Computed values

formula	space group	system	method	remark	result	expt.
alpha-cristobalite-like CO<sub>2</sub>	-	-	r2SCAN	-	hole effective mass m<sub>h</sub>* harmonically averaged over directions 1.402 m0	-
RuNiAl<sub>2</sub>	No. 123	[001] axis strained uniaxially by -0.8%	PBE	without LO-TO splitting	top zone-centre optical mode 383 1/cm	-
PbMgO2	-	sheet	PBE0@PBE	-	calculated energy band gap 4.0 eV	-
Fe<sub>3</sub>Pd	No. 221	-	PBE	not the ground state; doubtful: the cells may be in different spin or electronic states, so their differences needn't come from the stated change	magnetic moment 1.7 Bohr magnetons per atom	-
TiAs	Fm-3m	on the lattice of ZrAs	PET-MAD-S 1.6 (machine-learned potential)	-	G<sub>VRH</sub> 49.93 GPa; E<sub>Hill</sub> 116.2 GPa; elastic constant C<sub>11</sub> 129.6 GPa; elastic constant C<sub>12</sub> 21.52 GPa; elastic constant C<sub>44</sub> 47.37 GPa	-
SrZnO2	P3m1	at 0.5 GPa	PET-OMAD-S (machine-learned potential)	-	mean atomic volume 16 Å³ per atom	SrZnO2 (Pnma) at ambient pressure: volume 13.90 Å³/atom (diffraction)
Mg<sub>2</sub>Ni<sub>9</sub>O<sub>13</sub>	No. 12	-	r2SCAN	-	magnetic moment 0.6 Bohr magnetons per atom	-
cubic perovskite CsPbBr<sub>3</sub>	-	-	revTPSS	-	bulk modulus B 20 GPa	CsPbBr3 (Pnma): bulk modulus 15.5 GPa
CuCdS2	C2/m	-	PET-OMAD-S (machine-learned potential)	-	bulk modulus B 57 GPa	-
B1 LiBr	-	-	PBE0@PBE	-	calculated direct band gap 7.067 eV	band gap 7.6 eV
BeZn<sub>4</sub>Te<sub>5</sub>	No. 119	-	LAK	-	calculated energy band gap 2.2 eV	-
ordered PbHf<sub>0.5</sub>Ti<sub>0.5</sub>O<sub>3</sub>	No. 225	-	MACE-MPA-0 (machine-learned potential)	-	mean atomic volume 13 Å³ per atom	-
CsCl-type RuAl	-	biaxial ε<sub>∥</sub> = +2.4%, (001) plane	PBE	-	D(E) averaged from about 0.2 eV below to about 0.2 eV above E<sub>F</sub> 0.813 states/eV per atom; average Fermi velocity 5.398 10⁵ m/s; E<sub>strained</sub> − E<sub>unstrained</sub> 15.28 meV per atom; average in-plane stress (σ<sub>xx</sub> + σ<sub>yy</sub>)/2 (tensile > 0) 7.307 GPa	-
Au<sub>3</sub>Cu	No. 221	biaxial ε<sub>∥</sub> = +0.5%, (001) plane	PBE	-	calculated energy band gap 0.0 eV	unstrained Au3Cu (ordered L1_2, Pm-3m): band gap 0 eV (metallic, no gap)
Cu<sub>4</sub>NBr	No. 215	-	SevenNet-l3i5 (machine-learned potential)	-	min. optical phonon freq. at Γ (imag. as negative) -66.17 1/cm	-
Cr4Sn2CN	P-3m1	-	PET-OMat-S (machine-learned potential)	-	ΔH<sub>f</sub> -0.1 eV per atom	-
rutile-type IrO<sub>2</sub>	-	-	PBEsol	-	D(E) averaged from about 0.2 eV below to about 0.2 eV above E<sub>F</sub> 0.477 states/eV per atom; directionally averaged bare plasma frequency 3.918 eV; Drude plasma frequency for light polarized in the basal plane 4.222 eV; bare c-axis plasma frequency ω<sub>p</sub>,c 3.225 eV; (ρλ)_avg over directions 11.89 10⁻¹⁶ Ω m²; ρλ perpendicular to the c-axis 10.66 10⁻¹⁶ Ω m²	-
IrFe	R-3m	-	PBEsol	-	theoretical density 16.10 g/cc; average nearest-neighbor distance 2.598 Å; length of lattice vector a 2.653 Å; lattice parameter c 12.59 Å; average distance from the Fe site to its 12 nearest neighbors 2.626 Å	-
ordered Hf<sub>0.5</sub>Zr<sub>0.5</sub>N	No. 187	same cell size and shape as HfTiN<sub>2</sub>	PBE	-	D(E) averaged from about 0.2 eV below to about 0.2 eV above E<sub>F</sub> 0.234 states/eV per atom; average Fermi velocity 5.081 10⁵ m/s	-
Pt<sub>6</sub>Ge<sub>2</sub>Si	No. 174	biaxial ε<sub>∥</sub> = -1.6%, (11-20) plane	PBEsol	-	D(E) averaged from about 0.2 eV below to about 0.2 eV above E<sub>F</sub> 0.195 states/eV per atom; E<sub>strained</sub> − E<sub>unstrained</sub> 2.722 meV per atom; average in-plane stress (σ<sub>xx</sub> + σ<sub>yy</sub>)/2 (tensile > 0) -1.735 GPa	-
In<sub>2</sub>Al<sub>5</sub>BN<sub>8</sub>	No. 156	-	optB88-vdW	-	electron band mass 0.31 m0	-
ordered Ga<sub>0.5</sub>Al<sub>0.5</sub>P<sub>0.25</sub>As<sub>0.75</sub>	No. 8	[100] axis strained uniaxially by +1%	PBEsol	-	length of lattice vector a 13.30 Å; b-axis length 3.969 Å; lattice parameter c 6.858 Å; theoretical density 4.189 g/cc; average nearest-neighbor distance 2.414 Å; min. P–1NN distance 2.380 Å	-
YGa<sub>2</sub>	No. 191	-	PBEsol	doubtful	elastic constant C<sub>33</sub> 98.02 GPa	-
cubic BaTiO3	Pm-3m	-2.4% biaxial strain in the (001) plane	PBEsol	doubtful	hole effective mass m<sub>h</sub>* harmonically averaged over directions 1.145 m0	-